{"formula": "CuAu-I Al₀.₅In₀.₅As", "xc": "DFT (PBEsol)", "direction-averaged hole mass mh (harmonic mean) [m₀]": 0.110}
{"formula": "PbSnI₆", "sg": "R3, #146", "case": "uniaxially strained by -0.8% along [112̄0]", "xc": "r2SCAN+D3(BJ)", "conduction-band effective mass [m₀]": 0.87}
{"formula": "Ba₂CdB₆O₁₂", "sg": "R3̄, #148", "lab value": "a = 7.143, c = 17.405 Å (X-ray diffraction)", "xc": "DFT (PBE)", "density [g/cm^3]": 3.967, "mean nearest-neighbor separation [Å]": 1.545, "lattice parameter a [Å]": 7.232, "c lattice constant [Å]": 17.85, "average distance from the Cd site to its 6 nearest neighbors [Å]": 2.363}
{"formula": "ordered Ge₀.₆₂₅Si₀.₃₇₅", "sg": "R3m, #160", "case": "uniaxially strained by +1.5% along [0001]", "xc": "DFT-LDA", "conduction-band effective mass [m₀]": 0.16}
{"formula": "Rb₁₂IClBr₁₀", "sg": "C2/m, #12", "case": "3 GPa", "xc": "r2SCAN meta-GGA", "longest I bond length in the first coordination shell [Å]": 3.990, "relative volume variation [%]": -11.98}
{"formula": "Ga₂Al₂N₃Sb", "sg": "Pm, #6", "xc": "PET-MAD-S 1.6 (machine-learned potential)", "modulus of rigidity (Hill average) [GPa]": 33.38, "polycrystalline Young's modulus (Hill) [GPa]": 87.24}
{"formula": "delta′-niobium mononitride", "sg": "P6₃/mmc, #194", "case": "+3% equibiaxial strain in (0001), other strain components zero", "xc": "r2SCAN meta-GGA", "remark": "without LO-TO splitting", "maximum zone-center phonon frequency (no LO-TO splitting) [cm⁻¹]": 615}
{"formula": "CaPbTi₂O₆", "sg": "Pmm2, #25", "case": "uniaxially strained by -1.5% along [010]", "xc": "CHGNet 0.3.0 (machine-learned potential)", "average volume per atom [A^3/atom]": 13.6}
{"formula": "Ti₈C₅", "sg": "R3̄m, #166", "case": "uniaxially strained by -0.75% along [0001]", "lab value": "unstrained Ti8C5 (trigonal ordered, R-3m): a = 6.115, c = 14.9 Å", "xc": "DFT (PBE)", "lattice parameter a [Å]": 6.143, "c lattice constant [Å]": 14.76, "density [g/cm^3]": 4.574, "mean nearest-neighbor separation [Å]": 2.114, "shortest Ti nearest-neighbour distance [Å]": 2.103, "longest Ti bond length in the first coordination shell [Å]": 2.165}
{"formula": "copper disulphide", "sg": "Pnnm, #58", "xc": "r2SCAN+D3(BJ)", "DOS near EF (about ±0.2 eV) [states/eV per atom]": 0.410}
{"formula": "RuMo₂Si₆", "sg": "P3̄m1, #164", "case": "3 GPa", "xc": "rSCAN", "DOS near EF (about ±0.2 eV) [states/eV per atom]": 0.503}
{"formula": "ordered Sc₀.₇₅In₀.₂₅N", "sg": "Pm3̄m, #221", "xc": "DFT (PBEsol)", "average volume per atom [A^3/atom]": 11.6}
{"formula": "Zn2SiO4", "sg": "I4/mmm", "xc": "DFT (PBE)", "remark": "doubtful", "direction-averaged hole mass mh (harmonic mean) [m₀]": 1.633}
{"formula": "2H-SiC", "sg": "P63mc", "lab value": "SiC (3-layer polytype, F-43m): highest zone-centre phonon 795 cm⁻¹ (Raman)", "xc": "DFT (PBE)", "remark": "without LO-TO splitting", "maximum zone-center phonon frequency (no LO-TO splitting) [cm⁻¹]": 815}
{"formula": "GaBAsSb", "sg": "Pmm2, #25", "case": "lattice fixed to that of InBAsSb", "xc": "DFT-LDA", "DOS near EF (about ±0.2 eV) [states/eV per atom]": 0.441, "Fermi-surface average of vF [10⁵ m/s]": 6.391}
{"formula": "SiO2", "sg": "Cc", "case": "at 2 GPa", "xc": "RPBE", "remark": "doubtful", "direction-averaged hole mass mh (harmonic mean) [m₀]": 2.665}
{"formula": "ordered CdS₀.₆Se₀.₄", "sg": "Cm, #8", "case": "(001) plane strained biaxially by -1.5%", "xc": "PET-OMAD-S (machine-learned potential)", "energy relative to the unstrained structure [meV per atom]": 2.130, "direction-averaged in-plane stress σip (positive for tension) [GPa]": -0.882}
{"formula": "HfS2", "sg": "P21/c", "xc": "DFT (PBE)", "average volume per atom [A^3/atom]": 20.5}
{"formula": "TiFe2Co2Ni7", "sg": "P-4m2", "xc": "MACE-MPA-0 (machine-learned potential)", "enthalpy of formation [eV per atom]": -0.17}
{"formula": "IrCo3Si4", "sg": "R3", "case": "+1% uniaxial strain along [0001]", "xc": "r2SCAN meta-GGA", "energy relative to the unstrained structure [meV per atom]": 1.145, "σ (uniaxial, tension positive) [GPa]": 3.213}
{"formula": "TaVH", "sg": "Cm, #8", "case": "(001) plane strained biaxially by +1%", "xc": "DFT (PBEsol)", "longest H bond length in the first coordination shell [Å]": 1.959, "strain perpendicular to the (001) plane [%]": -1.592}
{"formula": "Cd₃SSeTe", "sg": "P3m1, #156", "case": "+3% equibiaxial strain in (0001), other strain components zero", "xc": "r2SCAN meta-GGA", "minimum optical phonon frequency ω_min at the Γ point (imaginary modes negative) [cm⁻¹]": 30.86}
{"formula": "Ti₂CS₂", "sg": "I4/mmm, #139", "case": "lattice fixed to that of Hf₂CS₂", "xc": "PBE+D3(BJ)", "mean nearest-neighbor separation [Å]": 2.347, "average distance from the Ti site to its 2 nearest neighbors [Å]": 2.165}
{"formula": "ordered Hf₀.₅Zr₀.₅Se₂", "case": "atomically thin sheet", "xc": "HSE06@PBE", "calculated VBM–CBM gap [eV]": 1.24}